Simulation summary

tantalum vanadium hydride TaVH$_3$ (space group P4/nmm), compare: mixture; RPBE; volume calculated with the RPBE functional: 8.09 A^3/atom; RPBE formation energy: -0.100 eV/atom
calcium beryllium germanide CaBeGe (space group P4/nmm), compare: mixture; RPBE; volume calculated with the RPBE functional: 19.44 A^3/atom; RPBE formation energy: -0.343 eV/atom
rubidium zirconium chloride RbZrCl$_5$ (space group C2/m), compare: mixture; RPBE; volume calculated with the RPBE functional: 38.21 A^3/atom; RPBE formation energy: -1.870 eV/atom
strontium azide (Sr(N$_3$)$_2$) (space group Fddd), compare: mixture; RPBE; volume calculated with the RPBE functional: 16.71 A^3/atom; RPBE formation energy: -0.031 eV/atom; vs measured: formation enthalpy = 8.8 kJ/mol (298 K)
barium ruthenium antimonide BaRu$_2$Sb$_2$ (space group I4/mmm), compare: mixture; RPBE; volume calculated with the RPBE functional: 25.62 A^3/atom; RPBE formation energy: -0.411 eV/atom
FeTiTe (space group F-43m), compare: mixture; RPBE; volume calculated with the RPBE functional: 17.33 A^3/atom; RPBE formation energy: -0.434 eV/atom
PbBiTe (space group P3m1), compare: mixture; RPBE; volume calculated with the RPBE functional: 35.63 A^3/atom; RPBE formation energy: 0.029 eV/atom
Li-Ca-Pd compound LiCa$_2$Pd$_2$ (space group Immm), compare: mixture; RPBE; volume calculated with the RPBE functional: 22.88 A^3/atom; RPBE formation energy: -0.599 eV/atom
lanthanum ruthenium phosphide LaRu$_2$P$_2$ (space group I4/mmm), compare: elements; RPBE; volume calculated with the RPBE functional: 18.19 A^3/atom; RPBE formation energy: -1.018 eV/atom
β-PdBi$_2$, compare: structure; RPBE; volume calculated with the RPBE functional: 26.31 A^3/atom; RPBE formation energy: -0.196 eV/atom; vs measured: volume = 24.46 Å³/atom (diffraction)
erbium indium telluride ErInTe$_2$ (space group R-3m), compare: elements; RPBE (remark: 4f levels left out); volume calculated with the RPBE functional: 35.64 A^3/atom; RPBE formation energy: -0.969 eV/atom
calcium lanthanum rhodium phosphide CaLaRh$_2$P$_2$ (space group Imm2), compare: mixture; RPBE; volume calculated with the RPBE functional: 20.54 A^3/atom; RPBE formation energy: -1.102 eV/atom
potassium copper selenide KCu$_2$Se$_2$ (space group I4/mmm), compare: unasked; RPBE; volume calculated with the RPBE functional: 23.51 A^3/atom; RPBE formation energy: -0.494 eV/atom; vs measured: KCu2Se2 (Fmmm): volume = 21.91 Å³/atom (diffraction)
actinium nickel antimonide AcNiSb (space group P6$_3$/mmc), compare: mixture; RPBE; volume calculated with the RPBE functional: 26.56 A^3/atom; RPBE formation energy: -0.807 eV/atom
Y-Co-Ga compound YCoGa$_2$ (space group Cmcm), compare: mixture; RPBE; volume calculated with the RPBE functional: 17.98 A^3/atom; RPBE formation energy: -0.505 eV/atom
Li2Cd2Al (space group R-3m), compare: elements; RPBE; volume calculated with the RPBE functional: 19.13 A^3/atom; RPBE formation energy: -0.166 eV/atom
Dy3BiGe3S12 (space group R3c), compare: mixture; RPBE (remark: 4f levels left out); volume calculated with the RPBE functional: 23.51 A^3/atom; RPBE formation energy: -0.912 eV/atom
potassium calcium rhodium silicide K$_2$CaRhSi (space group P4/nmm), compare: mixture; RPBE; volume calculated with the RPBE functional: 40.91 A^3/atom; RPBE formation energy: -0.427 eV/atom
Sr-Zn-Al compound SrZn$_4$Al (space group Cmmm), compare: mixture; RPBE; volume calculated with the RPBE functional: 20.07 A^3/atom; RPBE formation energy: -0.213 eV/atom